{"formula": "La2PdCu3As4", "sg": "P-4m2", "xc": "r²SCAN", "volume [A^3/atom]": 18.7}
{"formula": "Rb4CuPu3O12", "sg": "P1", "xc": "r²SCAN+U", "volume [A^3/atom]": 16.4}
{"formula": "CsSi (cesium monosilicide)", "sg": "I4_1/acd", "xc": "r²SCAN", "volume [A^3/atom]": 37.8, "measured": "CsSi (P-43n): volume = 38.53 Å³/atom (293 K, diffraction)"}
{"formula": "Na3Ag5Br8 (sodium silver bromide)", "sg": "R-3m", "xc": "r²SCAN+rVV10", "volume [A^3/atom]": 24.3}